Relaxed structures from a DFT study of O on As's site in GaAs (F-43m)

They can include metastable forms and reference structures, such as a clean host or a free molecule. Learned potentials proposed many of the starting structures, and made any amorphous part.

A periodic cell (As26Ga27O, charge -3), relaxed in r2SCAN with forces of up to 0.14 eV/Å left:
54
Lattice="-8.502 0 8.502 0 8.502 8.502 -8.502 8.502 0" pbc="T T T"
Ga -11.274 8.457 2.839
As -7.068 7.073 4.216
As -9.818 9.955 4.162
As -4.237 4.23 4.265
Ga -5.682 5.69 5.646
Ga -8.492 8.462 5.62
Ga -14.164 8.455 5.73
Ga -11.327 11.273 5.677
As -7.11 4.264 7.046
As -9.945 7.09 7.059
As -4.222 7.085 7.072
As -7.079 9.893 7.067
As -9.917 12.735 7.087
As -12.842 9.954 7.187
Ga -8.53 5.664 8.472
Ga -11.381 8.464 8.512
Ga -5.654 8.48 8.499
Ga -8.491 11.318 8.511
Ga -11.295 14.199 8.536
Ga -5.838 2.985 8.67
Ga -16.463 8.749 9.035
As -9.956 4.267 9.894
As -12.788 7.08 9.939
As -7.082 7.056 9.922
As -9.934 9.895 9.925
As -4.219 9.888 9.928
O -15.62 11.002 9.886
As -7.078 12.751 9.927
As -9.851 15.612 9.899
As -12.713 12.764 9.953
Ga -14.605 8.655 10.906
Ga -8.334 2.985 11.167
Ga -11.358 5.691 11.324
Ga -5.664 11.314 11.338
Ga -8.503 8.482 11.35
Ga -11.415 11.238 11.397
Ga -8.553 14.144 11.384
Ga -14.134 14.168 11.372
As -12.896 9.701 12.609
As -9.928 7.085 12.782
As -7.073 9.89 12.785
As -9.92 12.636 12.776
As -15.552 12.762 12.793
As -12.714 15.585 12.791
Ga -14.109 11.237 14.09
Ga -11.32 8.631 14.183
Ga -11.328 14.086 14.177
Ga -16.968 14.196 14.21
Ga -8.551 11.224 14.27
As -12.73 12.637 15.585
As -15.602 15.603 15.653
As -9.738 9.684 15.769
Ga -11.236 11.225 16.954
Ga -14.119 14.143 16.957

A periodic cell (As26Ga27O, charge -2, atomic moments summing to 0.6 μB), relaxed in r2SCAN with forces of up to 0.10 eV/Å left:
54
Lattice="-8.502 0 8.502 0 8.502 8.502 -8.502 8.502 0" pbc="T T T"
Ga -11.278 8.484 2.84
As -7.096 7.054 4.233
As -9.811 9.97 4.153
As -4.236 4.228 4.263
Ga -8.495 8.489 5.624
Ga -5.664 5.685 5.652
Ga -14.161 8.482 5.725
Ga -11.325 11.29 5.679
As -7.109 4.281 7.064
As -9.945 7.116 7.059
As -4.235 7.095 7.083
As -7.074 9.907 7.065
As -9.914 12.741 7.091
As -12.849 9.969 7.195
Ga -8.531 5.697 8.473
Ga -11.378 8.49 8.511
Ga -5.658 8.504 8.506
Ga -8.493 11.321 8.509
Ga -11.304 14.199 8.521
Ga -5.854 2.973 8.689
Ga -16.473 8.584 9.027
As -9.941 4.279 9.893
As -12.772 7.056 9.909
As -7.081 7.077 9.922
As -9.937 9.91 9.929
As -4.215 9.908 9.925
O -15.615 10.816 9.89
As -7.078 12.744 9.926
As -9.867 15.581 9.937
As -12.728 12.781 9.954
Ga -14.611 8.528 10.897
Ga -8.315 2.973 11.149
Ga -11.348 5.687 11.339
Ga -8.498 8.504 11.345
Ga -5.665 11.317 11.34
Ga -11.417 11.257 11.387
Ga -8.552 14.112 11.394
Ga -14.135 14.201 11.371
As -12.895 9.737 12.613
As -9.919 7.096 12.772
As -7.079 9.906 12.79
As -9.937 12.645 12.787
As -15.552 12.781 12.778
As -12.713 15.611 12.79
Ga -14.12 11.26 14.09
Ga -11.32 8.594 14.187
Ga -11.328 14.115 14.176
Ga -16.985 14.197 14.203
Ga -8.543 11.252 14.265
As -12.716 12.645 15.569
As -15.567 15.577 15.637
As -9.74 9.727 15.762
Ga -11.239 11.249 16.96
Ga -14.112 14.112 16.954

A periodic cell (As26Ga27O, atomic moments summing to 0.6 μB), relaxed in r2SCAN with forces of up to 0.16 eV/Å left:
54
Lattice="-8.502 0 8.502 0 8.502 8.502 -8.502 8.502 0" pbc="T T T"
As -4.252 4.249 4.235
As -7.085 7.126 4.186
As -9.891 9.918 4.22
Ga -8.484 2.831 5.677
Ga -2.837 2.844 5.67
Ga -5.658 5.675 5.652
Ga -8.503 8.49 5.654
As -7.047 4.196 7.125
As -9.903 7.061 7.074
As -4.246 7.093 7.078
As -12.78 9.914 7.112
As -7.079 9.912 7.068
As -9.905 12.752 7.085
Ga -11.315 2.827 8.497
Ga -8.49 5.637 8.49
Ga -2.822 5.675 8.491
Ga -11.326 8.486 8.474
Ga -5.671 8.499 8.5
Ga -8.493 11.323 8.496
Ga -16.805 8.645 8.671
Ga -14.319 11.123 8.659
As -9.883 4.215 9.929
As -12.793 7.123 9.893
As -7.079 7.066 9.911
O -15.533 9.824 9.873
As -9.919 9.909 9.905
As -4.239 9.911 9.911
As -12.794 12.699 9.885
As -7.074 12.748 9.906
As -9.86 15.629 9.916
Ga -14.336 8.646 11.138
Ga -16.886 11.195 11.219
Ga -11.345 5.685 11.332
Ga -8.486 8.504 11.318
Ga -11.342 11.335 11.316
Ga -5.667 11.321 11.324
Ga -14.162 14.141 11.324
Ga -8.5 14.156 11.328
Ga -11.328 16.992 11.334
As -9.907 7.095 12.739
As -12.798 9.91 12.686
As -15.6 12.719 12.716
As -9.907 12.729 12.743
As -12.742 15.563 12.739
As -7.072 9.908 12.754
Ga -14.168 11.332 14.145
Ga -8.502 5.684 14.176
Ga -11.329 8.505 14.159
Ga -11.321 14.15 14.154
Ga -14.145 16.986 14.16
As -9.854 9.906 15.632
As -12.737 12.731 15.57
As -15.567 15.625 15.624
Ga -14.153 14.153 16.98
